Compound & Symmetry & System & Functional & Result & lab value \\
\hline
MoFeNi2P2 & Amm2, orthorhombic & -1% biaxial strain in the (001) plane & DFT-PBEsol & lattice constant a 7.166 Å; lattice constant b 9.811 Å; lattice constant c 5.773 Å; density 8.129 g/cm³; mean distance to the nearest neighbour 2.238 Å; shortest distance from Fe to its first shell of neighbours 2.284 Å & - \\
alpha-quartz SiO2 & - & -2% biaxial strain in the (0001) plane & DFT-PBE & lattice constant a 4.929 Å; lattice constant c 5.539 Å; density 2.568 g/cm³; mean distance to the nearest neighbour 1.624 Å; shortest distance from Si to its first shell of neighbours 1.624 Å; longest distance from Si to its first shell of neighbours 1.629 Å & SiO2 (low quartz, P3121): a = 4.914, c = 5.406 Å (298 K, synthetic, containing Li and Al in solid solution); unstrained SiO2 (β-quartz (low-temperature form, trigonal), P3121): density 2.65 g/cm³ (293 K) \\
polar orthorhombic ZrO2 & - & +1% biaxial strain in the (100) plane & DFT-PBEsol & lattice constant a 5.221 Å; lattice constant b 5.105 Å; lattice constant c 5.124 Å; density 5.993 g/cm³; mean distance to the nearest neighbour 2.078 Å; shortest distance from O to its first shell of neighbours 2.048 Å & ZrO2 (Pca21): a = 5.26, b = 5.068, c = 5.077 Å (diffraction, on the paper's own axes); unstrained ZrO2 (baddeleyite, P21/c): density 5.89 g/cm³ (specific gravity) \\
CoAuIn2 & Cmmm, orthorhombic & +1% biaxial strain in the (100) plane & DFT-PBE & lattice constant a 5.495 Å; lattice constant b 9.713 Å; lattice constant c 9.369 Å; density 9.674 g/cm³; mean distance to the nearest neighbour 2.760 Å; shortest distance from Au to its first shell of neighbours 2.747 Å & - \\
Fe4AsP & P21/m & no spin & DFT-PBE & lattice constant a 6.360 Å; lattice constant b 3.543 Å; lattice constant c 6.890 Å; density 7.842 g/cm³; mean distance to the nearest neighbour 2.232 Å & - \\
Ti2SnO6 & C222, orthorhombic & - & DFT-PBEsol & lattice constant a 5.736 Å; lattice constant b 10.24 Å; lattice constant c 6.388 Å; density 2.748 g/cm³; mean distance to the nearest neighbour 1.816 Å & - \\
3C-SiC & F-43m & +2% biaxial strain in the (111) plane & DFT-PBE & lattice constant a 4.431 Å; density 3.062 g/cm³; mean distance to the nearest neighbour 1.899 Å; shortest distance from C to its first shell of neighbours 1.899 Å; longest distance from C to its first shell of neighbours 1.925 Å; strain normal to the (111) plane -0.379 % & unstrained SiC (β, F-43m): density 3.16 g/cm³; unstrained SiC (β, cubic, F-43m): a = 4.36 Å (300 K) \\
MgCdZnO3 & P3m1, trigonal & - & DFT-PBEsol & lattice constant a 3.312 Å; lattice constant c 8.291 Å; density 5.272 g/cm³; mean distance to the nearest neighbour 1.994 Å & - \\
PbSiN2 & P3m1 & - & PBE+D3(BJ) & lattice constant a 3.123 Å; lattice constant c 7.123 Å; density 7.266 g/cm³; mean distance to the nearest neighbour 1.889 Å & - \\
WMoCu3Al3 & Pmm2, orthorhombic & -1.6% uniaxial strain along [100] & DFT-PBE & lattice constant a 3.641 Å; lattice constant b 3.741 Å; lattice constant c 8.256 Å; density 8.142 g/cm³; mean distance to the nearest neighbour 2.610 Å; shortest distance from Al to its first shell of neighbours 2.610 Å & - \\
B2 NiTi & Pm-3m, cubic & - & DFT-PBEsol & lattice constant a 2.968 Å; density 6.770 g/cm³; mean distance to the nearest neighbour 2.570 Å & a = 2.996 Å (cubic, X-ray diffraction), density 6.45 g/cm³ (high-temperature phase, Nitinol, near-equiatomic) \\
TiVSi4 & Amm2, orthorhombic & +2.4% biaxial strain in the (010) plane & DFT-PBEsol & lattice constant a 3.637 Å; lattice constant b 3.394 Å; lattice constant c 13.33 Å; density 4.263 g/cm³; mean distance to the nearest neighbour 2.486 Å; shortest distance from Si to its first shell of neighbours 2.409 Å & - \\